First-principles data

La2Co4SbAs3 (Amm2)
functional: r2SCAN+rVV10
ΔE_f: -0.71 eV/atom

KRbNa2ZrTe4 (P2)
functional: SevenNet-l3i5 (machine-learned potential)
ΔE_f: -0.96 eV/atom

Ge2Sn5Si (Cmm2)
functional: DFT-HSE06
ΔE_f: 0.17 eV/atom

D019 titanium trialuminide
functional: DFT-HSE06
ΔE_f: -0.35 eV/atom
observed: TiAl3 (I4/mmm): formation enthalpy -35 kcal/mol (298 K)

Ba3PbZr2O9 (P-3m1, No. 164)
functional: DFT-r2SCAN
ΔE_f: -3.04 eV/atom

CsRbAu2F8 (Imm2)
functional: BEEF-vdW
ΔE_f: -1.89 eV/atom

Cs2HfCl4Br2 (C2/m)
functional: DFT-HSE06
ΔE_f: -2.07 eV/atom

Sr2Ag2S2Se (C2/m, No. 12)
functional: r2SCAN+D3(BJ)
remark: doubtful: it includes the strain energy of another functional's geometry
ΔE_f: -1.44 eV/atom

ordered PbGe0.5Si4.5 (P3m1, No. 156)
functional: DFT-HSE06
ΔE_f: 0.25 eV/atom

fluorite cadmium(II) fluoride (Fm-3m, No. 225)
functional: RPA@r2SCAN
remark: doubtful: it includes the strain energy of another functional's geometry
ΔE_f: -2.37 eV/atom
observed: formation enthalpy -700 kJ/mol (298 K, thermochemical tables)

SrMgAsBr (P4/nmm, No. 129)
functional: MACE-MPA-0 (machine-learned potential)
ΔE_f: -1.28 eV/atom

ordered Cs1.5Rb0.5S (P-4m2, No. 115)
functional: DFT-PBEsol
ΔE_f: -1.07 eV/atom

CuIn2AsSe2 (I-4m2, No. 119)
functional: PET-OMAD-S (machine-learned potential)
ΔE_f: -0.33 eV/atom

V2SnPtS8 (P3m1, No. 156)
functional: DFT-r2SCAN
remark: doubtful: it includes the strain energy of another functional's geometry
ΔE_f: -0.70 eV/atom

Sn3SSe3Te2 (P3m1, No. 156)
functional: rev-vdW-DF2
ΔE_f: -0.23 eV/atom

TaPt2 (I4/mmm)
functional: GAM
ΔE_f: -0.57 eV/atom